Relaxed structures from a DFT study of interstitial Ni in Te (P3121)

They can include metastable forms and reference structures, such as a clean host or a free molecule. Learned potentials proposed many of the starting structures, and made any amorphous part.

A periodic cell (NiTe54), relaxed in r2SCAN+rVV10 with forces of up to 0.15 eV/Å left:
55
Lattice="-13.4167 0 0 -6.7084 -11.6192 0 -6.7084 3.8731 11.8911" pbc="T T T"
Te -11.726 -4.929 0.002
Te -14.003 -8.919 0.091
Te -16.272 -5.009 0.163
Te -12.237 -0.001 1.945
Te -16.708 -7.804 2.013
Te -12.205 -7.756 2.004
Te -7.732 -7.71 1.966
Te -14.38 -3.86 2.037
Te -9.944 -3.841 1.977
Te -5.529 -3.836 1.975
Te -7.763 -0.015 1.968
Te -3.257 0.013 1.956
Te -18.45 -6.694 3.942
Te -13.98 -6.711 3.938
Te -9.495 -6.674 3.923
Te -16.201 -2.812 3.949
Te -11.765 -2.844 3.905
Te -7.266 -2.798 3.932
Te -13.977 1.05 3.908
Te -5.003 1.044 3.921
Te -9.547 1.056 3.895
Te -9.665 -1.113 5.821
Te -22.935 -8.789 5.934
Te -18.481 -8.815 5.949
Te -14.004 -8.804 5.946
Te -20.678 -4.937 5.925
Te -16.233 -4.92 5.941
Te -11.732 -4.926 5.939
Te -18.426 -1.057 5.916
Te -14.016 -1.045 5.926
Te -21.156 -7.712 7.913
Te -16.695 -7.712 7.916
Te -12.226 -7.738 7.919
Te -18.851 -3.89 7.862
Te -14.428 -3.83 7.925
Te -9.886 -3.778 7.88
Te -7.894 -0.146 7.852
Te -16.658 0.02 7.908
Te -12.224 0.079 7.89
Ni -9.11 -1.503 9.597
Te -11.576 -2.692 9.835
Te -18.454 1.01 9.848
Te -22.905 -6.672 9.869
Te -18.448 -6.675 9.865
Te -13.975 -6.722 9.874
Te -16.196 -2.809 9.865
Te -9.584 0.96 9.902
Te -13.99 1.092 9.859
Te -20.531 -2.927 9.979
Te -25.154 -4.902 11.879
Te -16.229 -4.908 11.886
Te -14.009 -1.024 11.866
Te -20.73 2.771 11.865
Te -16.255 2.808 11.86
Te -11.776 2.848 11.886

A periodic cell (NiTe54), relaxed in r2SCAN+rVV10 with forces of up to 0.13 eV/Å left:
55
Lattice="-13.4167 0 0 -6.7084 -11.6192 0 -6.7084 3.8731 11.8911" pbc="T T T"
Te -9.53 -8.76 -0.001
Te -5.095 -8.776 0.011
Te -11.73 -4.852 0.03
Te -13.988 -1.041 0.009
Te -16.703 -7.613 1.94
Te -5.372 -3.889 1.856
Te -7.749 0.066 1.864
Te -12.228 -7.699 1.978
Te -7.747 -7.69 1.982
Te -14.408 -3.827 1.986
Te -9.996 -3.797 2.022
Te -12.167 0.059 1.997
Te -3.197 0.058 1.97
Te -14.004 -6.707 3.931
Te -9.512 -6.683 3.945
Te -18.458 -6.641 3.92
Te -16.184 -2.798 3.921
Ni -8.489 -1.043 3.91
Te -13.962 1.085 3.927
Te -9.548 1.134 3.859
Te -4.988 1.071 3.91
Te -7.008 -2.972 3.996
Te -11.805 -2.863 3.97
Te -14.095 -8.87 5.897
Te -9.565 -8.812 5.928
Te -18.511 -8.732 5.947
Te -16.252 -4.894 5.938
Te -18.415 -1.016 5.948
Te -14.021 -1.009 5.946
Te -20.736 -5.03 6.048
Te -11.867 -5.033 5.97
Te -9.642 -1.204 6.041
Te -12.293 -7.775 7.907
Te -21.211 -7.693 7.927
Te -16.698 -7.692 7.906
Te -18.922 -3.845 7.94
Te -14.476 -3.826 7.926
Te -7.782 -0.017 7.885
Te -16.682 0.077 7.945
Te -12.251 0.075 7.931
Te -10.078 -3.979 7.964
Te -18.43 -6.654 9.876
Te -13.994 -6.7 9.882
Te -23.003 -6.638 9.857
Te -16.225 -2.773 9.877
Te -11.793 -2.823 9.885
Te -20.684 -2.725 9.852
Te -18.48 1.111 9.871
Te -13.972 1.111 9.893
Te -9.506 1.083 9.853
Te -16.278 2.838 11.85
Te -20.715 -4.797 11.853
Te -13.986 -1.021 11.87
Te -9.53 -1.011 11.862
Te -11.671 2.85 11.861

A periodic cell (NiTe54), relaxed in r2SCAN+rVV10 with forces of up to 0.13 eV/Å left:
55
Lattice="-13.4167 0 0 -6.7084 -11.6192 0 -6.7084 3.8731 11.8911" pbc="T T T"
Te -14.047 -8.872 0.037
Te -9.536 -8.807 0.02
Te -5.111 -8.823 0.018
Te -16.25 -4.919 0.018
Te -11.765 -4.902 0.013
Te -7.264 -4.917 0.014
Te -14.011 -1.061 0.029
Te -9.524 -1.119 0.038
Te -5.067 -1.052 0.033
Te -16.717 -7.682 1.958
Te -12.249 -7.738 1.96
Te -7.734 -7.738 1.996
Te -10.004 -3.897 2.007
Te -14.47 -3.843 2.001
Te -5.488 -3.828 1.994
Te -12.192 0.015 2.007
Te -3.271 0.02 2.009
Te -7.749 0.089 2
Te -18.473 -6.634 3.93
Te -14.021 -6.649 3.9
Te -11.798 -2.873 3.933
Te -9.491 1.157 3.879
Te -9.499 -6.734 3.952
Te -16.237 -2.799 3.962
Te -7.284 -2.819 3.964
Te -13.951 1.05 3.957
Te -5.014 1.068 3.969
Te -18.473 -8.759 5.946
Te -14.072 -8.768 5.896
Te -20.691 -4.956 5.938
Te -11.934 -5.041 5.888
Te -16.251 -4.928 5.949
Te -9.61 -1.145 5.927
Te -22.937 -8.832 5.966
Te -18.452 -1.032 5.986
Te -13.97 -1.045 5.968
Te -21.129 -7.752 7.936
Te -16.71 -7.702 7.938
Te -12.271 -7.743 7.922
Te -18.895 -3.881 7.896
Te -14.478 -3.857 7.941
Te -12.153 0.006 7.938
Te -10.138 -4.139 8
Te -16.644 0.041 7.955
Te -7.743 0.098 7.99
Ni -8.86 -2.075 8.079
Te -20.662 -2.804 9.844
Te -22.908 -6.785 9.932
Te -18.465 -6.684 9.902
Te -13.998 -6.704 9.906
Te -11.803 -2.859 9.927
Te -16.223 -2.824 9.897
Te -18.368 1.119 9.92
Te -13.926 1.055 9.883
Te -9.518 1.116 9.933

A periodic cell (NiTe54, charge +1, atomic moments summing to 0.8 μB), relaxed in r2SCAN+rVV10 with forces of up to 0.15 eV/Å left:
55
Lattice="-13.4167 0 0 -6.7084 -11.6192 0 -6.7084 3.8731 11.8911" pbc="T T T"
Te -18.509 -8.804 0.021
Te -9.515 -8.816 0.026
Te -7.254 -4.934 0.002
Te -14.034 -1.087 0.025
Te -9.555 -1.077 0.035
Te -5.062 -1.064 0.011
Te -7.664 -7.778 1.939
Te -16.711 -7.725 1.992
Te -12.16 -7.724 1.969
Te -10.112 -4.016 1.953
Te -5.482 -3.852 1.993
Te -14.523 -3.813 1.96
Te -12.244 0.003 1.995
Te -7.775 -0.006 1.993
Te -3.28 0.013 1.989
Ni -11.423 -5.495 3.637
Te -18.452 -6.7 3.942
Te -13.846 -6.59 3.915
Te -11.85 -2.92 3.948
Te -7.286 -2.858 3.927
Te -16.259 -2.789 3.951
Te -13.987 1.037 3.953
Te -9.517 1.026 3.952
Te -5.029 1.04 3.952
Te -9.351 -6.836 4.063
Te -16.289 -4.922 5.942
Te -9.561 -1.09 5.94
Te -5.102 -1.084 5.94
Te -18.487 -8.809 5.967
Te -13.971 -8.787 5.963
Te -20.678 -4.929 5.97
Te -14.023 -1.052 5.964
Te -22.973 -8.949 6.066
Te -11.825 -4.943 6.112
Te -16.703 -7.73 7.934
Te -18.904 -3.851 7.944
Te -14.525 -3.856 7.944
Te -16.729 -0.024 7.937
Te -12.208 0.002 7.929
Te -7.781 -0.001 7.913
Te -21.165 -7.783 7.967
Te -12.244 -7.79 7.973
Te -9.896 -3.85 8.001
Te -22.917 -6.723 9.919
Te -18.449 -6.696 9.895
Te -13.996 -6.706 9.92
Te -20.72 -2.83 9.867
Te -16.216 -2.808 9.929
Te -11.752 -2.817 9.899
Te -13.961 1.029 9.893
Te -18.51 1.052 9.86
Te -9.528 1.056 9.879
Te -18.615 -1.102 11.803
Te -20.72 -4.924 11.871
Te -9.589 -1.053 11.886

A periodic cell (NiTe54, charge +1, atomic moments summing to 0.8 μB), relaxed in r2SCAN+rVV10 with forces of up to 0.13 eV/Å left:
55
Lattice="-13.4167 0 0 -6.7084 -11.6192 0 -6.7084 3.8731 11.8911" pbc="T T T"
Te -14.069 -8.815 0.015
Te -9.598 -8.809 0.008
Te -5.125 -8.794 0.006
Te -7.396 -5.003 0.028
Te -11.837 -4.937 0.013
Te -9.637 -1.054 -0.001
Te -13.991 -1.002 0.049
Te -16.252 -5.048 0.093
Te -16.743 -7.754 2.013
Te -12.254 -7.736 1.987
Te -7.813 -7.741 1.994
Te -14.453 -3.904 2.016
Te -10.043 -3.859 1.983
Te -5.617 -3.852 1.954
Te -12.224 0.044 2.02
Te -7.87 0.027 2.006
Te -3.244 0.038 1.997
Te -9.579 -6.686 3.934
Te -11.792 -2.818 3.943
Te -7.351 -2.825 3.926
Te -14.093 1.012 3.924
Te -5.083 1.071 3.889
Te -18.529 -6.718 3.955
Te -14.013 -6.711 3.957
Te -16.253 -2.874 3.952
Te -9.557 1.083 3.983
Te -14.236 -1.177 5.788
Te -9.643 -8.797 5.946
Te -7.388 -4.951 5.941
Te -5.204 -1.061 5.9
Te -18.584 -8.823 5.956
Te -14.038 -8.807 5.956
Te -16.323 -5.01 5.986
Te -11.826 -4.934 5.961
Te -9.591 -1.063 5.965
Te -21.284 -7.723 7.935
Te -16.773 -7.699 7.917
Te -12.26 -7.713 7.94
Te -19.007 -3.865 7.911
Te -14.527 -3.873 7.928
Te -10.034 -3.864 7.938
Te -7.721 -0.053 7.862
Te -16.83 -0.009 7.872
Te -12.284 -0.044 7.916
Te -18.542 -6.575 9.826
Te -23.019 -6.669 9.899
Te -14.03 -6.67 9.88
Te -20.741 -2.847 9.895
Te -16.277 -2.83 9.89
Te -11.787 -2.821 9.894
Te -18.504 1.044 9.866
Te -14.079 0.978 9.853
Ni -11.662 1.482 9.885
Te -9.291 0.982 10.028
Te -11.917 2.96 11.852

A periodic cell (NiTe54, charge +1, net moment 1 μB), relaxed in HSE06:
55
Lattice="-13.4167 0 0 -6.7084 -11.6192 0 -6.7084 3.8731 11.8911" pbc="T T T"
Te -11.76 -4.875 0.004
Te -5.543 -3.876 1.817
Te -16.627 -7.819 1.899
Te -14.511 -3.935 1.941
Te -7.807 -7.76 1.951
Te -12.23 -7.74 1.979
Te -10.036 -3.864 1.974
Te -12.246 -0.012 1.969
Te -7.748 0.011 1.95
Te -3.311 0.013 1.972
Te -18.427 -6.991 3.863
Te -13.972 -6.773 3.929
Te -9.457 -6.731 3.943
Te -16.229 -2.946 3.938
Te -11.75 -2.868 3.927
Te -7.148 -2.792 3.861
Te -13.955 1.009 3.927
Te -9.467 0.983 3.918
Te -5.018 1.035 3.929
Ni -18.476 -4.446 4.431
Te -22.924 -8.781 5.939
Te -20.584 -4.856 5.949
Te -11.769 -4.921 5.927
Te -9.478 -1.052 5.919
Te -13.991 -1.014 5.94
Te -18.428 -8.913 5.994
Te -13.988 -8.805 5.951
Te -16.219 -4.987 5.999
Te -18.423 -0.978 5.964
Te -16.709 -7.775 7.938
Te -21.179 -7.749 7.906
Te -12.257 -7.747 7.921
Te -10.047 -3.882 7.904
Te -12.246 -0.017 7.907
Te -7.761 -0.007 7.903
Te -16.711 0.051 7.944
Te -14.491 -3.864 7.96
Te -18.901 -3.818 7.987
Te -13.97 -6.75 9.884
Te -22.892 -6.744 9.864
Te -18.442 -6.728 9.864
Te -16.237 -2.866 9.882
Te -11.73 -2.903 9.869
Te -20.649 -2.824 9.899
Te -18.447 1.048 9.886
Te -13.972 1.004 9.853
Te -9.489 0.99 9.853
Te -22.93 -1.067 11.846
Te -14.054 -1.085 11.805
Te -25.142 -4.958 11.859
Te -20.663 -4.897 11.875
Te -16.252 -4.929 11.88
Te -20.694 2.839 11.889
Te -16.205 2.845 11.875
Te -11.741 2.867 11.867

A periodic cell (NiTe54), relaxed in HSE06 with forces of up to 0.13 eV/Å left:
55
Lattice="-13.4167 0 0 -6.7084 -11.6192 0 -6.7084 3.8731 11.8911" pbc="T T T"
Te -14.022 -8.828 0.036
Te -5.087 -8.765 0.013
Te -2.883 -4.887 0.022
Te -5.537 -3.802 1.936
Te -3.28 0.032 1.933
Te -7.777 0.061 1.929
Te -16.757 -7.709 1.971
Te -12.268 -7.739 1.964
Te -7.793 -7.718 1.961
Te -14.501 -3.872 1.967
Te -10.005 -3.851 1.965
Te -12.244 0.001 1.956
Te -7.273 -2.656 3.807
Te -18.454 -6.696 3.934
Te -13.963 -6.733 3.928
Te -9.53 -6.728 3.897
Te -11.752 -2.88 3.907
Te -16.196 -2.843 3.931
Te -13.956 1.011 3.91
Te -9.478 1.013 3.895
Te -4.987 1.054 3.89
Te -18.455 -8.762 5.915
Te -13.976 -8.793 5.925
Te -9.515 -8.756 5.911
Te -16.225 -4.874 5.938
Te -11.827 -4.946 5.893
Te -7.346 -4.643 5.861
Te -9.487 -1.158 5.916
Te -18.412 -0.98 5.908
Te -13.98 -1.029 5.92
Ni -7.954 -2.806 7.497
Te -21.209 -7.688 7.876
Te -16.728 -7.724 7.892
Te -12.252 -7.742 7.897
Te -14.477 -3.855 7.907
Te -7.751 -0.136 7.896
Te -16.674 0.04 7.891
Te -12.227 -0.003 7.888
Te -10.145 -3.961 7.979
Te -19.027 -3.701 7.961
Te -18.436 -6.698 9.837
Te -13.94 1.042 9.831
Te -9.482 0.958 9.845
Te -22.923 -6.736 9.858
Te -13.965 -6.74 9.862
Te -16.17 -2.836 9.867
Te -11.833 -2.832 9.918
Te -18.396 1.037 9.85
Te -20.737 -2.761 9.999
Te -11.717 2.872 11.833
Te -16.217 -4.887 11.866
Te -18.437 -1.003 11.871
Te -13.975 -0.98 11.858
Te -20.683 2.832 11.866
Te -16.216 2.829 11.856

A periodic cell (NiTe54, charge +2), relaxed in HSE06 with forces of up to 0.20 eV/Å left:
55
Lattice="-13.4167 0 0 -6.7084 -11.6192 0 -6.7084 3.8731 11.8911" pbc="T T T"
Te -14.021 -8.857 0.083
Te -5.521 -3.863 1.896
Te -12.261 0.025 1.935
Te -7.752 0.011 1.941
Te -3.262 0.025 1.926
Te -16.789 -7.702 1.97
Te -12.248 -7.725 1.982
Te -7.787 -7.707 1.96
Te -14.434 -3.851 1.964
Te -10.021 -3.85 1.965
Te -7.203 -2.759 3.815
Te -9.52 -6.704 3.915
Te -16.174 -2.856 3.909
Te -11.775 -2.821 3.881
Te -13.969 1.028 3.902
Te -9.471 1.021 3.888
Te -4.977 1.079 3.869
Te -18.458 -6.728 3.976
Te -13.951 -6.718 3.95
Te -11.876 -4.917 5.814
Te -18.458 -8.798 5.929
Te -13.946 -8.784 5.94
Te -9.515 -8.75 5.924
Te -16.216 -4.866 5.947
Te -7.348 -4.682 5.931
Te -9.541 -1.076 5.869
Te -13.996 -1.025 5.9
Te -5.002 -0.93 5.872
Ni -8.025 -2.861 7.532
Te -16.706 -7.764 7.893
Te -21.202 -7.698 7.893
Te -12.237 -7.733 7.913
Te -14.485 -3.839 7.912
Te -7.797 -0.114 7.879
Te -16.7 0.048 7.887
Te -12.257 0.006 7.879
Te -10.207 -3.99 7.955
Te -18.99 -3.655 7.951
Te -18.405 -6.746 9.849
Te -13.968 1.036 9.829
Te -18.42 1.06 9.845
Te -22.916 -6.766 9.885
Te -13.962 -6.718 9.862
Te -16.195 -2.828 9.865
Te -11.815 -2.744 9.94
Te -9.49 0.97 9.852
Te -20.707 -2.839 10.073
Te -13.994 -1.03 11.811
Te -11.715 2.846 11.839
Te -16.214 -4.881 11.874
Te -11.799 -4.847 11.878
Te -22.913 -1.035 11.884
Te -18.434 -0.973 11.867
Te -20.684 2.849 11.853
Te -16.218 2.815 11.868

A periodic cell (NiTe54, charge +2, net moment 2 μB), relaxed in HSE06 with forces of up to 0.23 eV/Å left:
55
Lattice="-13.4167 0 0 -6.7084 -11.6192 0 -6.7084 3.8731 11.8911" pbc="T T T"
Te -13.977 -8.924 0.024
Te -9.524 -8.778 0.002
Te -11.688 -4.788 0.007
Te -16.783 -7.794 1.942
Te -12.231 -7.75 1.937
Te -5.475 -3.877 1.945
Te -14.485 -3.838 1.934
Te -12.295 0.035 1.937
Te -7.716 0.022 1.925
Te -7.793 -7.719 1.975
Te -9.997 -3.804 1.997
Te -3.251 0.023 1.95
Te -9.456 1.048 3.842
Te -18.434 -6.804 3.933
Te -13.948 -6.678 3.87
Te -9.498 -6.711 3.933
Te -16.21 -2.828 3.888
Te -11.776 -2.777 3.893
Te -7.159 -2.78 3.855
Te -13.994 1.038 3.913
Te -4.976 1.062 3.891
Te -11.895 -4.878 5.821
Te -22.92 -8.751 5.938
Te -18.449 -8.839 5.921
Te -13.95 -8.698 5.88
Te -16.235 -4.888 5.899
Te -14.032 -1.027 5.918
Te -9.627 -1.004 5.883
Te -18.401 -0.945 5.909
Te -7.249 -4.716 5.972
Ni -8.126 -2.682 7.501
Te -16.677 -7.785 7.881
Te -21.175 -7.729 7.914
Te -12.264 -7.691 7.886
Te -18.732 -3.804 7.924
Te -14.543 -3.839 7.894
Te -12.311 -0.004 7.915
Te -7.852 -0.021 7.889
Te -16.69 0.073 7.916
Te -10.293 -3.991 8.019
Te -18.372 -6.792 9.85
Te -14.003 -6.691 9.835
Te -22.89 -6.777 9.891
Te -20.484 -2.937 9.929
Te -16.234 -2.839 9.877
Te -13.99 1.038 9.878
Te -9.559 0.989 9.898
Te -18.429 1.09 9.854
Te -11.911 -2.749 9.954
Te -7.304 2.871 11.85
Te -11.858 -4.894 11.869
Te -22.937 -1.05 11.87
Te -13.989 -1.016 11.875
Te -16.202 2.817 11.872
Te -11.703 2.824 11.863

A periodic cell (NiTe54, charge +1, net moment 1 μB), relaxed in DD-RSH-CAM with forces of up to 0.11 eV/Å left:
55
Lattice="-13.4167 0 0 -6.7084 -11.6192 0 -6.7084 3.8731 11.8911" pbc="T T T"
Te -5.573 -3.833 1.828
Te -16.607 -7.845 1.906
Te -7.781 -7.763 1.947
Te -14.446 -3.918 1.945
Te -12.207 -7.749 1.971
Te -10.015 -3.863 1.968
Te -12.219 -0.014 1.974
Te -7.727 -0.002 1.953
Te -3.283 0.014 1.969
Te -18.428 -7.006 3.857
Te -13.964 -6.753 3.918
Te -9.5 -6.725 3.918
Te -16.159 -2.884 3.93
Te -11.75 -2.851 3.927
Te -7.241 -2.766 3.857
Te -13.961 1.018 3.934
Te -9.474 0.995 3.921
Te -5.017 1.056 3.923
Ni -18.467 -4.411 4.464
Te -22.94 -8.799 5.933
Te -13.993 -8.827 5.94
Te -11.784 -4.935 5.939
Te -9.505 -1.076 5.925
Te -18.45 -1.011 5.948
Te -18.434 -8.949 5.994
Te -16.165 -4.982 6
Te -20.678 -4.883 5.97
Te -13.981 -1.041 5.954
Te -16.669 -7.773 7.927
Te -12.23 -7.754 7.916
Te -21.168 -7.742 7.905
Te -10.033 -3.871 7.919
Te -16.693 0.036 7.925
Te -12.215 -0.004 7.928
Te -7.741 -0.009 7.907
Te -14.436 -3.851 7.968
Te -18.926 -3.827 7.97
Te -18.441 -6.703 9.845
Te -22.905 -6.714 9.862
Te -13.974 -6.732 9.88
Te -11.751 -2.882 9.891
Te -20.686 -2.815 9.886
Te -16.23 -2.846 9.88
Te -13.987 1.039 9.857
Te -9.491 1.012 9.865
Te -18.454 1.055 9.871
Te -14.075 -1.084 11.819
Te -25.162 -4.999 11.87
Te -20.675 -4.922 11.873
Te -16.265 -4.947 11.878
Te -22.935 -1.083 11.868
Te -18.476 -1.044 11.879
Te -20.703 2.809 11.889
Te -16.22 2.818 11.868
Te -11.752 2.861 11.856

A periodic cell (NiTe54), relaxed in DD-RSH-CAM with forces of up to 0.28 eV/Å left:
55
Lattice="-13.4167 0 0 -6.7084 -11.6192 0 -6.7084 3.8731 11.8911" pbc="T T T"
Te -14.047 -8.798 0.034
Te -5.083 -8.792 0.002
Te -11.725 -4.892 0
Te -2.904 -4.872 0.017
Te -5.493 -3.822 1.914
Te -3.269 0.031 1.949
Te -7.745 0.063 1.933
Te -16.712 -7.714 1.962
Te -12.243 -7.73 1.984
Te -7.762 -7.739 1.958
Te -14.492 -3.853 1.97
Te -9.951 -3.838 1.96
Te -12.226 0.009 1.956
Te -7.263 -2.704 3.793
Te -9.568 -6.76 3.865
Te -18.44 -6.674 3.917
Te -13.99 -6.702 3.936
Te -16.214 -2.831 3.941
Te -11.733 -2.847 3.895
Te -13.974 1.029 3.912
Te -9.485 1.039 3.905
Te -5.008 1.033 3.914
Te -7.36 -4.742 5.777
Te -18.479 -8.758 5.922
Te -14.005 -8.806 5.943
Te -9.539 -8.803 5.904
Te -11.84 -4.972 5.863
Te -14.007 -1.057 5.918
Te -9.496 -1.113 5.922
Te -18.463 -1.046 5.933
Te -16.241 -4.897 5.95
Ni -7.799 -2.959 7.409
Te -21.193 -7.693 7.86
Te -16.727 -7.699 7.91
Te -12.236 -7.745 7.903
Te -14.44 -3.856 7.913
Te -16.682 0.027 7.894
Te -12.233 0.005 7.888
Te -7.77 -0.035 7.937
Te -10.157 -3.966 7.959
Te -18.976 -3.708 8.008
Te -22.933 -6.717 9.842
Te -18.478 -6.657 9.846
Te -13.974 1.061 9.825
Te -13.969 -6.705 9.865
Te -16.128 -2.797 9.882
Te -11.831 -2.819 9.914
Te -18.422 1.043 9.861
Te -9.545 1.059 9.87
Te -20.707 -2.71 10.046
Te -13.979 -1.024 11.842
Te -11.746 2.868 11.844
Te -16.217 -4.905 11.857
Te -20.704 2.83 11.87
Te -16.223 2.833 11.856

A periodic cell (NiTe54, charge +2), relaxed in DD-RSH-CAM with forces of up to 0.13 eV/Å left:
55
Lattice="-13.4167 0 0 -6.7084 -11.6192 0 -6.7084 3.8731 11.8911" pbc="T T T"
Te -13.968 -8.932 0.033
Te -9.54 -8.792 0.006
Te -11.693 -4.834 0.014
Te -16.762 -7.772 1.925
Te -5.427 -3.881 1.937
Te -14.474 -3.843 1.935
Te -12.275 0.034 1.937
Te -7.708 0.018 1.928
Te -12.181 -7.745 1.955
Te -7.775 -7.712 1.982
Te -9.977 -3.811 2.008
Te -3.239 0.024 1.957
Te -9.481 1.102 3.822
Te -18.439 -6.749 3.919
Te -13.954 -6.67 3.867
Te -9.518 -6.691 3.938
Te -16.217 -2.804 3.892
Te -11.796 -2.775 3.899
Te -7.149 -2.8 3.856
Te -14.001 1.063 3.912
Te -4.995 1.072 3.903
Te -11.937 -4.928 5.823
Te -9.659 -0.976 5.848
Te -22.945 -8.778 5.943
Te -18.468 -8.832 5.911
Te -13.97 -8.729 5.881
Te -16.244 -4.9 5.905
Te -18.419 -0.992 5.911
Te -14.039 -1.039 5.917
Te -20.635 -4.77 5.964
Ni -8.064 -2.716 7.442
Te -16.672 -7.766 7.88
Te -21.167 -7.726 7.922
Te -12.252 -7.701 7.891
Te -14.502 -3.837 7.895
Te -12.284 0.012 7.914
Te -7.845 0.019 7.877
Te -16.679 0.061 7.916
Te -10.307 -3.996 8
Te -18.669 -3.815 7.964
Te -14.012 -6.676 9.843
Te -22.912 -6.754 9.894
Te -18.389 -6.761 9.863
Te -16.222 -2.807 9.877
Te -9.576 1.034 9.89
Te -18.441 1.089 9.857
Te -13.995 1.061 9.875
Te -20.46 -2.92 9.958
Te -11.926 -2.741 9.952
Te -11.878 -4.924 11.865
Te -9.547 -1.063 11.856
Te -13.994 -1.031 11.878
Te -16.225 2.797 11.873
Te -11.723 2.803 11.871
Te -7.323 2.844 11.854

A periodic cell (NiTe54, charge +2, net moment 2 μB), relaxed in DD-RSH-CAM with forces of up to 0.13 eV/Å left:
55
Lattice="-13.4167 0 0 -6.7084 -11.6192 0 -6.7084 3.8731 11.8911" pbc="T T T"
Te -13.967 -8.934 0.03
Te -9.535 -8.81 0.007
Te -11.679 -4.835 0.02
Te -16.747 -7.774 1.924
Te -5.43 -3.856 1.942
Te -14.473 -3.846 1.937
Te -12.275 0.029 1.938
Te -7.706 0.019 1.923
Te -12.181 -7.762 1.954
Te -7.775 -7.722 1.981
Te -9.972 -3.81 2.008
Te -3.242 0.023 1.96
Te -9.486 1.132 3.799
Te -18.429 -6.757 3.913
Te -13.957 -6.665 3.858
Te -9.505 -6.694 3.937
Te -16.218 -2.811 3.896
Te -11.796 -2.781 3.897
Te -7.145 -2.773 3.853
Te -14.007 1.058 3.91
Te -4.998 1.064 3.905
Te -11.965 -4.939 5.817
Te -9.676 -0.924 5.821
Te -22.942 -8.777 5.941
Te -18.467 -8.832 5.913
Te -13.972 -8.714 5.879
Te -16.235 -4.905 5.91
Te -18.413 -0.997 5.923
Te -14.043 -1.04 5.915
Te -20.582 -4.773 5.961
Ni -8.126 -2.692 7.434
Te -16.675 -7.766 7.885
Te -21.163 -7.725 7.913
Te -12.247 -7.702 7.886
Te -14.492 -3.843 7.897
Te -12.294 0.011 7.915
Te -16.673 0.067 7.919
Te -7.847 0.076 7.882
Te -10.376 -4.038 8.024
Te -18.62 -3.83 7.962
Te -14.005 -6.685 9.842
Te -22.91 -6.765 9.895
Te -18.39 -6.764 9.862
Te -16.209 -2.822 9.882
Te -9.588 1.044 9.894
Te -18.44 1.084 9.857
Te -13.997 1.058 9.874
Te -20.43 -2.927 9.963
Te -11.955 -2.745 9.967
Te -11.879 -4.931 11.876
Te -9.539 -1.062 11.85
Te -13.996 -1.022 11.89
Te -16.227 2.787 11.871
Te -11.73 2.803 11.869
Te -7.321 2.841 11.855

A periodic cell (Te54), relaxed in HSE06:
54
Lattice="-13.4167 0 0 -6.7084 -11.6192 0 -6.7084 3.8731 11.8911" pbc="T T T"
Te -18.481 -8.792 0.002
Te -13.996 -8.789 0.011
Te -9.537 -8.778 0.014
Te -16.241 -4.918 0.007
Te -11.756 -4.886 0.015
Te -7.294 -4.911 0.016
Te -9.518 -1.028 0.016
Te -5.048 -1.046 0.013
Te -0.6 -1.023 0.005
Te -16.755 -7.76 1.984
Te -12.267 -7.737 1.989
Te -7.799 -7.743 1.992
Te -14.515 -3.869 1.984
Te -10.031 -3.854 1.994
Te -5.553 -3.884 1.997
Te -12.288 0.008 1.981
Te -7.78 0 1.99
Te -3.313 0 1.989
Te -13.979 -6.732 3.946
Te -9.511 -6.732 3.949
Te -16.224 -2.869 3.948
Te -11.751 -2.846 3.943
Te -13.992 1.005 3.948
Te -9.499 1.003 3.943
Te -5.026 1.008 3.948
Te -18.449 -6.758 3.953
Te -7.268 -2.865 3.954
Te -13.994 -8.774 5.949
Te -22.942 -8.773 5.958
Te -18.476 -8.803 5.954
Te -20.705 -4.906 5.964
Te -16.242 -4.911 5.956
Te -11.77 -4.885 5.958
Te -18.464 -1.022 5.965
Te -14.016 -1.04 5.96
Te -9.527 -1.03 5.962
Te -16.735 -7.762 7.924
Te -21.206 -7.746 7.936
Te -12.272 -7.732 7.933
Te -18.963 -3.876 7.938
Te -14.515 -3.869 7.935
Te -10.039 -3.869 7.939
Te -16.727 0.015 7.945
Te -12.277 -0.007 7.938
Te -7.788 0.008 7.935
Te -18.44 -6.762 9.889
Te -22.916 -6.741 9.895
Te -13.995 -6.73 9.883
Te -20.686 -2.869 9.89
Te -16.219 -2.863 9.897
Te -11.755 -2.868 9.893
Te -18.449 1.022 9.898
Te -13.975 1.004 9.901
Te -9.508 1.001 9.893

A periodic cell (NiTe54), relaxed in DD-RSH-CAM with forces of up to 0.28 eV/Å left:
55
Lattice="-13.4167 0 0 -6.7084 -11.6192 0 -6.7084 3.8731 11.8911" pbc="T T T"
Te -14.051 -8.805 0.043
Te -5.084 -8.795 0.004
Te -2.912 -4.886 0.021
Te -5.502 -3.81 1.914
Te -3.262 0.031 1.942
Te -7.752 0.051 1.934
Te -16.729 -7.706 1.965
Te -12.242 -7.736 1.977
Te -7.767 -7.729 1.956
Te -14.495 -3.862 1.969
Te -9.966 -3.842 1.957
Te -12.228 0.006 1.956
Te -7.278 -2.691 3.791
Te -18.45 -6.676 3.922
Te -13.987 -6.71 3.929
Te -9.563 -6.744 3.866
Te -11.743 -2.853 3.897
Te -16.21 -2.831 3.942
Te -13.968 1.031 3.911
Te -9.486 1.041 3.901
Te -5 1.045 3.901
Te -7.346 -4.728 5.792
Te -18.477 -8.761 5.923
Te -13.992 -8.807 5.933
Te -9.528 -8.786 5.904
Te -11.837 -4.976 5.866
Te -16.239 -4.897 5.948
Te -14 -1.055 5.918
Te -9.497 -1.122 5.929
Te -18.446 -1.025 5.921
Ni -7.831 -2.899 7.428
Te -21.186 -7.696 7.867
Te -16.718 -7.702 7.905
Te -12.232 -7.745 7.902
Te -14.448 -3.853 7.913
Te -7.754 -0.052 7.931
Te -16.671 0.028 7.892
Te -12.226 0.003 7.893
Te -10.14 -3.975 7.959
Te -19.017 -3.711 8.004
Te -22.923 -6.715 9.845
Te -18.463 -6.674 9.848
Te -13.965 1.063 9.827
Te -13.968 -6.711 9.864
Te -16.136 -2.798 9.883
Te -11.823 -2.828 9.917
Te -18.414 1.044 9.856
Te -9.526 1.04 9.867
Te -20.744 -2.715 10.053
Te -13.976 -1.019 11.847
Te -11.74 2.862 11.845
Te -16.221 -4.905 11.858
Te -18.441 -1.02 11.887
Te -20.701 2.823 11.868
Te -16.228 2.829 11.853
